Q: What does SevenNet-l3i5 (machine-learned potential) give for Zn$_{2}$LaSrSi$_{2}$ (space group P-3m1) ((0001) plane strained biaxially by +1.5%)?
A: The V/N is 24 A^3/atom.

Q: What does hybrid DFT (HSE06) give for scrutinyite-type stannic oxide?
A: The a-axis length is 4.727 Å, the unit cell dimension b is 5.741 Å, the unit-cell parameter c is 5.232 Å, the mass per unit volume is 7.050 g/cc, the average distance from each atom to its closest neighbor is 2.032 Å and the distance from tin to the closest atom in its first coordination shell is 2.032 Å.
In the lab, it shows a = 4.714, b = 5.727, c = 5.214 Å (powder, X-ray diffraction, on the paper's own axes). In the lab, SnO2 (P42/mnm) shows a density of 7 g/cm³ (288 to 298 K).

Task: estimate the DFT (PBEsol) result for ordered CaIn$_{0.5}$Ga$_{0.5}$N (space group P4mm).
Answer: reflectivity at 589 nm 29.75 %, n(589 nm) 2.380, extinction coefficient at 589 nm 1.459, n(193 nm) 1.346 and extinction coefficient at 193 nm 1.516

Task: estimate the MACE-MPA-0 (machine-learned potential) result for W6PtRh (space group P4/mmm) (at 1.5 GPa).
Answer: V/N 16 A^3/atom